Calculated properties

Pt3Zn3Ga2 (Pmm2, No. 25); SevenNet-l3i5 (machine-learned potential); heat of formation -0.45 eV per atom
PtS2, sheet; PBEsol; E_vac − E_CBM 4.60 eV
PtCaO2 (R-3m, No. 166); PBEsol; heat of formation -1.46 eV per atom
Ti2Ga6C (Fm-3m, No. 225); PET-OMat-S (machine-learned potential); frequency of the lowest Γ-point optical mode (negative values denote imaginary frequencies) -185.3 1/cm
NaBaZrBiO6 (P4/nmm, No. 129), uniaxial strain ε = -1.5% along [110]; MACE-MPA-0 (machine-learned potential); strain energy per atom 2.750 meV per atom; tension-positive uniaxial stress -3.944 GPa
L10 FeNi (P4/mmm, No. 123), uniaxial strain ε = -2% along [110]; LDA; V/N 10.3 A^3/atom [expt.: unstrained FeNi (P4/mmm): volume 11.49 Å³/atom (diffraction)]
TiAl (P4/nmm, No. 129); rSCAN; DOS near EF (about ±0.2 eV) 0.900 states/eV per atom; average Fermi velocity 2.653 10⁵ m/s
GaAl2PAs2 (I-4m2, No. 119), under biaxial strain of +3% in the (001) plane; r²SCAN; V/N 22.7 A^3/atom
CrNiTe2 (P-3m1, No. 164); PBEsol; D_calc 8.075 g/cm3; nearest-neighbor distance averaged over all atoms 2.658 Å; length of lattice vector a 3.935 Å; lattice constant c 5.611 Å; average distance from the Ni site to its 8 nearest neighbors 2.685 Å
In2Ga3AlP6 (Cm, No. 8), under biaxial strain of +1.6% in the (100) plane; GFN1-xTB (tight binding); V/N 23.8 A^3/atom
Sn3Ge3N8 (P-6); PET-OMAD-S+D3(BJ) (machine-learned potential); heat of formation -0.04 eV per atom
HfSeS (P-3m1); PET-MAD-S 1.6+D3(BJ) (machine-learned potential); frequency of the lowest Γ-point optical mode (negative values denote imaginary frequencies) 15.51 1/cm
ordered ZnS0.8Se0.2 (R3m, No. 160); PBE; heat of formation -0.79 eV per atom
KCoF3 (P4/mmm, No. 123), external pressure of 4.5 GPa; r²SCAN (remark: doubtful: the run may have ended in a false, metastable or unconverged electronic or spin state); length of lattice vector a 3.959 Å; lattice constant c 3.997 Å
ordered GeS0.25Te0.75 (Pm, No. 6), under biaxial strain of +4.5% in the (010) plane; r2SCAN+rVV10; length of lattice vector a 4.504 Å; b-axis lattice constant 4.007 Å; lattice constant c 12.44 Å; D_calc 5.243 g/cm3; nearest-neighbor distance averaged over all atoms 2.651 Å; minimum first-shell coordination distance d_min of S 2.414 Å
Cu2Cd3P10 (R3m, No. 160), uniaxial strain ε = +0.5% along [1-100]; PBEsol; length of lattice vector a 7.410 Å; lattice constant c 17.95 Å; D_calc 4.534 g/cm3; nearest-neighbor distance averaged over all atoms 2.275 Å; minimum first-shell coordination distance d_min of P 2.184 Å; longest P bond length in the first coordination shell 2.306 Å